{"formula": "CdPbO2", "sg": "P21/m", "case": "(010) surface, 6.0 Å film", "xc": "GGA-PBE", "calculated Eg^dir [eV]": 2.157}
{"formula": "Hf2ZrS2Se4", "sg": "Cm", "case": "two-dimensional crystal, 2L", "xc": "HSE", "calculated Eg^dir [eV]": 2.126}
{"formula": "SrS (strontium sulfide)", "case": "(001)-oriented film, roughly 9 Å in thickness, outermost Sr sites occupied by Pb", "xc": "optB88-vdW", "calculated Eg^dir [eV]": 0.954}
{"formula": "3C-silicon carbide", "sg": "F-43m", "case": "(110)-oriented surface, 10.8 Å layer with hydrogen surface passivation", "xc": "GGA-PBE", "calculated Eg^dir [eV]": 1.907, "measured": "bulk SiC (cubic, F-43m): smallest direct gap 6.0 eV (300 K)"}
{"formula": "MgZn3S2Se2", "sg": "P3m1", "case": "(11-20)-oriented surface, slab thickness = 4.0 Å", "xc": "r²SCAN", "calculated Eg^dir [eV]": 3.342}
{"formula": "SnBeS2", "sg": "Cm", "case": "two-dimensional crystal, 4L", "xc": "LDA", "calculated Eg^dir [eV]": 1.975}
{"formula": "Y2O3 (yttrium oxide)", "sg": "Pbcn", "xc": "LDA", "calculated Eg^dir [eV]": 4.162, "measured": "Y2O3 (bixbyite, Ia-3): band gap 5.5 eV"}
{"formula": "Y2ScNbO7", "sg": "Cm", "case": "(010) surface, 9.6 Å film", "xc": "GGA-PBE", "calculated Eg^dir [eV]": 3.762}
{"formula": "ZnSnO3 (zinc metastannate)", "sg": "C2/m", "xc": "PBE0+D3(BJ)", "calculated Eg^dir [eV]": 3.964, "measured": "ZnSnO3 (R-3): band gap 3.7 eV (powder, optical absorption)"}
{"formula": "AlN (aluminum nitride)", "sg": "F-43m", "case": "(110)-oriented surface, slab thickness = 9.3 Å", "xc": "HSE06@PBE", "calculated Eg^dir [eV]": 4.213, "measured": "AlN (F-43m): smallest direct gap 5.93 eV (film, spectroscopic ellipsometry)"}
{"formula": "GaSb (gallium antimonide)", "case": "(110)-oriented surface, slab thickness = 13.0 Å", "xc": "HSE06@PBE", "calculated Eg^dir [eV]": 1.286, "measured": "bulk GaSb (F-43m): band gap 0.8 eV (80 K, optical absorption edge)"}
{"formula": "ScInN2", "sg": "I41/amd", "xc": "optB86b-vdW", "calculated Eg^dir [eV]": 1.810}
{"formula": "Ga3Sc2AlN6", "sg": "P31m", "case": "(10-10) surface, 4.9 Å film", "xc": "GGA-PBE", "calculated Eg^dir [eV]": 1.695}
{"formula": "GeSc2SeTe3", "sg": "Imm2", "xc": "LDA", "remark": "doubtful: the gap is so narrow that the bands may be crossed or inverted", "calculated Eg^dir [eV]": 0.127}
{"formula": "SnSi3", "sg": "R3m", "case": "(11-20)-oriented surface, 10.2 Å layer with hydrogen surface passivation", "xc": "GGA-PBE", "calculated Eg^dir [eV]": 1.028}
{"formula": "CsAuBr3 perovskite", "sg": "I4/mmm", "case": "(100) surface, 11.9 Å film", "xc": "revTPSS", "calculated Eg^dir [eV]": 1.021, "measured": "bulk CsAuBr3 (distorted perovskite, I4/mmm): optical gap 1.6 eV (optical reflectivity)"}
{"formula": "zircon-type lutetium orthovanadate", "sg": "I4_1/amd", "xc": "r²SCAN", "calculated Eg^dir [eV]": 3.236, "measured": "band gap 3.8 eV (single crystal)"}
{"formula": "2-manganese tetraphosphide", "case": "(001)-oriented surface, slab thickness = 9.8 Å", "xc": "PBE+U", "remark": "doubtful", "calculated Eg^dir [eV]": 0.824, "measured": "bulk MnP4 (monoclinic 8-layer (8L), C2/c): band gap 0.28 eV (single crystal, thermal gap, twice the resistivity activation energy, resistivity vs temperature)"}
{"formula": "InAl2Sb3", "sg": "P3m1", "case": "(11-20)-oriented surface, slab thickness = 6.7 Å", "xc": "PBE0@PBE", "calculated Eg^dir [eV]": 1.598}
{"formula": "In2GaAl3P3As3", "sg": "Cm", "case": "(010)-oriented surface, slab thickness = 18.2 Å", "xc": "r2SCAN+D3(BJ)", "calculated Eg^dir [eV]": 1.716}
{"formula": "rock-salt PbTe", "sg": "Fm-3m", "case": "(110) surface, 18.2 Å film", "xc": "LDA", "calculated Eg^dir [eV]": 0.675, "measured": "bulk PbTe (rocksalt, Fm-3m): smallest direct gap 0.32 eV (300 K)"}
{"formula": "Li2NbBiO6", "sg": "R-3", "case": "(11-20)-oriented surface, slab thickness = 5.2 Å", "xc": "HSE06@PBE", "calculated Eg^dir [eV]": 2.696}
{"formula": "chalcopyrite cadmium tin arsenide", "sg": "I-42d", "case": "(110)-oriented surface, slab thickness = 6.5 Å", "xc": "HSE", "calculated Eg^dir [eV]": 1.038, "measured": "bulk CdSnAs2 (chalcopyrite, I-42d): band gap 0.26 eV (298 K)"}
{"formula": "Ga4PAs3", "sg": "Cm", "case": "(010)-oriented surface, slab thickness = 8.0 Å", "xc": "HSE06@PBE", "calculated Eg^dir [eV]": 1.947, "measured": "Ga4PAs3 (alloy, F-43m): band gap 1.72 eV (film, photoluminescence)"}
{"formula": "CuPt-ordered InGaAs2", "sg": "R3m", "case": "(11-20) surface, 10.6 Å film", "xc": "HSEsol", "calculated Eg^dir [eV]": 1.270, "measured": "bulk Ga0.5In0.5As (alloy, F-43m): band gap 0.81 eV"}
{"formula": "ZnLa2P2Te", "sg": "P-6m2", "case": "(11-20)-oriented surface, slab thickness = 4.6 Å", "xc": "RPBE", "calculated Eg^dir [eV]": 1.419}
{"formula": "SnSiGe", "sg": "Cm", "case": "(010) surface, 4.2 Å film, hydrogen-capped", "xc": "PBE0", "calculated Eg^dir [eV]": 3.389}
{"formula": "HfSnO4", "sg": "Cmmm", "case": "(010) surface, 13.6 Å film", "xc": "HSE06@PBE", "calculated Eg^dir [eV]": 3.721}
{"formula": "2H-copper indium oxide", "case": "(11-20)-oriented surface, slab thickness = 6.6 Å", "xc": "r2SCAN+D3(BJ)", "calculated Eg^dir [eV]": 0.578}
{"formula": "CdHgTe2", "sg": "R3m", "case": "(11-20)-oriented surface, slab thickness = 4.7 Å", "xc": "GGA-PBE", "calculated Eg^dir [eV]": 1.547}
{"formula": "ε-gallium selenide", "case": "two-dimensional crystal, 4L", "xc": "HSE06@PBE", "calculated Eg^dir [eV]": 1.819, "measured": "bulk GaSe (2H epsilon layered hexagonal, P-6m2): smallest direct gap 2.02 eV (300 K, optical absorption)"}
{"formula": "GeSb2Se4", "sg": "R3m", "xc": "r2SCAN+rVV10", "remark": "doubtful", "calculated Eg^dir [eV]": 0.475}